DFT results

[GGA-PBE] ordered GaAs0.25P0.75 in P-43m, neutral As monovacancy, 32-atom supercell (remark: doubtful): net spin magnetic moment per cell = 0.329 Bohr magnetons, largest atomic spin magnetic moment = 0.025 Bohr magnetons
[PW91] CdPb (11-20) in P-6m2, 8.5 Å slab (remark: doubtful): density of states N(E) averaged over approximately EF ± 0.2 eV = 0.496 states/eV per atom
[PBE+D3] In3Al3As2PBi3 in Cm (remark: doubtful: it includes the strain energy of another functional's geometry): E_form = -0.10 eV per atom
[HSE06@PBE] CuPt-ordered InAlP2 in R3m, (11-20) surface, 8.0 Å film: calculated Eg (direct) = 2.456 eV [experiment: In0.5Al0.5P (zincblende random alloy, F-43m): smallest direct gap = 2.6 eV (film, low-temperature optical absorption)]
[GGA-PBEsol] Mg2SiGeO6 in Cm: E_form = -2.55 eV per atom
[GGA-PBEsol] ordered ZnSe0.5Te0.5 (11-20) in P3m1, 8.3 Å slab: ionization energy = 5.51 eV
[GGA-PBE] L10 AgAu in P4/mmm, (110) surface, 10.3 Å film: specific surface energy = 0.88 J m⁻²
[GGA-PBE] Na6PbO5 in I4mm, (100) surface, 7.8 Å film: specific surface energy = 0.78 J m⁻²